Crystal & Space group & System & Functional & Remark & Highest Γ-point phonon frequency [cm-1] & experiment \\
\hline
Y4OS3 & Cmmm & - & MACE-MPA-0 (machine-learned potential) & without LO-TO splitting & 323 & - \\
Pb2Sn2Se2TeS & Cm & +1.6% uniaxial strain along [010] & DFT (r2SCAN) & without LO-TO splitting & 179 & - \\
Be3HgTe4 & P-43m & +3% (110) biaxial strain, out-of-plane dimension fixed & DFT (PBEsol) & without LO-TO splitting & 449 & - \\
MgZn4SeTe4 & R3m & - & hybrid DFT (HSE06) & without LO-TO splitting & 293 & - \\
Ba2Lu2O5 & P4/mmm & external pressure of 12 GPa & DFT (r2SCAN) & without LO-TO splitting & 810 & - \\
L12 ZnPt3 & Pm-3m & on the lattice of MnPt3 & MACE-MPA-0 (machine-learned potential) & without LO-TO splitting & 172 & - \\
AlB2-type TaB2 & - & - & hybrid DFT (HSE06) & without LO-TO splitting & 807 & - \\
Bi4SeTe5 & R-3m & uniaxial [1-100] strain of +1.6%, laterally clamped & GFN1-xTB (tight binding) & without LO-TO splitting & 210 & - \\
Cs2K2Cd4AsP3 & Cm & at 0.5 GPa & CHGNet 0.3.0 (machine-learned potential) & without LO-TO splitting & 227 & - \\
Al4BAs3Sb2 & Cm & - & PET-OMat-S (machine-learned potential) & without LO-TO splitting & 557 & - \\
ZrAuIn & P63mc & - & HSE12s & without LO-TO splitting & 187 & - \\
Ti3Ir2NiAl3 & P-62m & +3% biaxial strain in the (0001) plane & hybrid DFT (HSE06) & without LO-TO splitting & 347 & - \\
HfIrAl & F-43m & - & vdW-DF2 & without LO-TO splitting & 208 & - \\
Zr5Cd & Cmmm & - & DFT (PBEsol) & without LO-TO splitting & 190 & - \\
Ga3AsSb2 & Imm2 & - & DFT (PBEsol) & without LO-TO splitting & 251 & - \\
Li2ZnSnSe2Te2 & C2 & in the Li2CdSnSe2Te2 lattice & DFT (r2SCAN) & without LO-TO splitting & 314 & - \\
pyrite-type PbO2 & Pa-3 & under +3% shear between [110] and [001] & DFT (r2SCAN) & without LO-TO splitting & 558 & unstrained PbO2 (P42/mnm): highest zone-centre phonon = 653 cm⁻¹ (Raman) \\
MgCN2 & R-3m & -2% biaxial strain in the (0001) plane & DFT (r2SCAN) & without LO-TO splitting & 2162 & - \\
RhNiZn2 & P4/mmm & - & vdW-DF3-opt2 & without LO-TO splitting & 275 & - \\
Au3Pd2 & I4/mmm & - & DFT (r2SCAN) & without LO-TO splitting & 179 & - \\
MgZnSeTe & Cc & - & DFT (PBEsol) & without LO-TO splitting & 285 & - \\
PtSSe & P3m1 & - & rVV10 & without LO-TO splitting & 302 & - \\
SnSiS2Se2 & C2 & - & DFT (PBEsol) & without LO-TO splitting & 520 & - \\
BeCdSeTe & Pmm2 & +1% (100) biaxial strain & PET-MAD-S 1.6 (machine-learned potential) & without LO-TO splitting & 455 & - \\